Simulation summary

CaNiSi2 (space group P63/mmc) was studied in HSE06 (remark: doubtful: it includes the strain energy of another functional's geometry), where its ΔEf equals -0.57 eV/atom.
tetragonal ordered AlP₀.₂₅As₀.₅Sb₀.₂₅ (space group I-42m, no. 121) was studied in LDA (remark: doubtful: it includes the strain energy of another functional's geometry), where its ΔEf equals -0.40 eV/atom.
trigonal CsTlTaCl₆ (space group P3m1, no. 156) was studied in MS1, where its ΔEf equals -1.43 eV/atom.
monoclinic TaTiSi₃C₅ (space group Cm, no. 8) was studied in PET-OMat-S (machine-learned potential), where its ΔEf equals -0.06 eV/atom.
Within r2SCAN, hexagonal LaScCu₄ (space group P6/mmm, no. 191) is found to have a ΔEf of -0.22 eV/atom.
Within HSE06, orthorhombic Au₅Cu (space group Cmmm, no. 65) (remark: doubtful: it includes the strain energy of another functional's geometry) is found to have a ΔEf of -0.03 eV/atom.
Within r2SCAN, monoclinic ordered Cs₀.₅K₀.₅ScTe₂ (space group C2/m, no. 12) is found to have a ΔEf of -1.47 eV/atom.
Within r2SCAN, trigonal Ni₆AuAg₃InSn (space group P3m1, no. 156) is found to have a ΔEf of 0.10 eV/atom.
Within PET-MAD-S 1.6 (machine-learned potential), monoclinic ordered CdGeP₁.₅As₀.₅ (space group C2, no. 5) is found to have a ΔEf of -0.16 eV/atom.
Within HSE06, monoclinic GeSeTe (space group P2₁/m, no. 11) (remark: doubtful: it includes the strain energy of another functional's geometry) is found to have a ΔEf of -0.08 eV/atom.
Tl2SeI4 (space group I4/mmm) was studied in PBEsol, where its ΔEf equals -0.50 eV/atom.
tetragonal TiNb₂TaC₄ (space group P4/mmm, no. 123) was studied in PBEsol, where its ΔEf equals -0.75 eV/atom.
Within HSE06, monoclinic Sr₃CaRu₂O₉ (space group P2₁/c, no. 14) (remark: not the ground state; doubtful: it includes the strain energy of another functional's geometry) is found to have a ΔEf of -2.19 eV/atom.
Within PET-OMat-S (machine-learned potential), monoclinic Au₇Ag₃ (space group C2/m, no. 12) is found to have a ΔEf of -0.06 eV/atom.
Within HSE06, orthorhombic Hf₃TaSiGe (space group Aem2, no. 39) is found to have a ΔEf of -0.72 eV/atom.
Within r²SCAN+SOC, trigonal Pd₂Ag₇ (space group P-31m, no. 162) (remark: doubtful: it includes the strain energy of another functional's geometry) is found to have a ΔEf of -0.05 eV/atom.
Within LDA, rhombohedral Ga₇Te₁₀ (space group R32, no. 155) (remark: doubtful: it includes the strain energy of another functional's geometry) is found to have a ΔEf of -0.26 eV/atom. Measurements on it find a formation enthalpy of -958 kJ/mol (relying on a tabulated enthalpy of Ga₂Te₃, at 298 K, by the electromotive force method).
Within r2SCAN, orthorhombic ordered Cd₀.₂Zn₀.₈Se₀.₂Te₀.₈ (space group Imm2, no. 44) is found to have a ΔEf of -0.61 eV/atom.
Within PBEsol, orthorhombic Fe₅Co₃B₈ (space group Pmm2, no. 25) is found to have a ΔEf of -0.45 eV/atom.
Within r2SCAN, WMo2Ge4Si2 (space group Fmm2) is found to have a ΔEf of -0.13 eV/atom.
Within SevenNet-0 (machine-learned potential), MoPd8 (space group I4/mmm) is found to have a ΔEf of -0.09 eV/atom.
Within HSE06, BaPd2P4 (space group I4/mmm) (remark: doubtful: it includes the strain energy of another functional's geometry) is found to have a ΔEf of -0.80 eV/atom.
Within PBEsol, triclinic CuAgHPS₄ (space group P1, no. 1) is found to have a ΔEf of -0.23 eV/atom.
Ce2Ni2Al3Si5 (space group Cm) was studied in PBEsol, where its ΔEf equals -0.56 eV/atom.